{"compound": "C26H30Co2N16O6", "space_group": "P-1", "method": "r2SCAN+rVV10", "convex hull distance ΔE_hull [meV atom⁻¹]": 272, "atomisation energy per atom [eV atom⁻¹]": 4.79, "mass density [g/cm3]": 1.69}
{"compound": "K2Mn(SeO3)2", "space_group": "R-3m", "method": "r2SCAN+U", "in-plane (ab) hole effective mass [m_0]": 1.7, "m_h* (∥ c) [m_0]": 10}
{"compound": "NdZnAsO", "space_group": "P4/nmm", "method": "hybrid DFT (HSE06)", "remark": "4f levels left out", "theoretical bandgap [eV]": 1.61, "experiment": "band gap = 1.9 eV (optical)"}
{"compound": "Ba8NiAg2", "space_group": "C2/m", "method": "r2SCAN+rVV10", "average Bader volume of Ba [Å^3]": 52.0, "average Bader volume of Ni [Å^3]": 37.2, "average Bader volume of Ag [Å^3]": 45.1}
{"compound": "BiPtGaO6", "space_group": "P-31c", "method": "DFT (r2SCAN)", "CIELAB lightness L*": 50, "CIELAB a* (+ red, − green)": -1, "CIE 1976 b* coordinate": -5, "CIE 1976 a,b chroma": 6}
{"compound": "Cs2Ce4Cu4S9", "space_group": "C2/m", "method": "DFT (r2SCAN)", "first-neighbor distance r(Cu–S) [Å]": 2.27, "first-neighbor distance r(Ce–S) [Å]": 2.80, "first-neighbor distance r(Cs–S) [Å]": 3.44}
{"compound": "BaNiRhCu", "space_group": "R3m", "method": "DFT (r2SCAN)", "modulus of the nickel nuclear quadrupole coupling e²Qq/h [MHz]": 22.1, "highest-frequency Ni NQR line [MHz]": 11.0, "EFG tensor eigenvalue V_zz for Rh [×10²¹ V/m²]": -2.77, "EFG asymmetry (Rh)": 0.00, "EFG tensor eigenvalue V_zz for Cu [×10²¹ V/m²]": 4.80, "EFG asymmetry (Cu)": 0.00}
{"compound": "Fe5Ni2", "space_group": "I4/mmm", "method": "DFT (r2SCAN)", "plasma frequency [eV]": 6.11, "√⟨v_F²⟩ [×10⁵ m/s]": 4.42, "product of resistivity and mean free path [×10⁻¹⁶ Ω m²]": 8.55, "lowest Drude plasma frequency [eV]": 5.78, "Drude plasma energy (maximum over directions) [eV]": 6.27, "resistivity scaling figure of merit ρλ for the best axis [×10⁻¹⁶ Ω m²]": 7.10}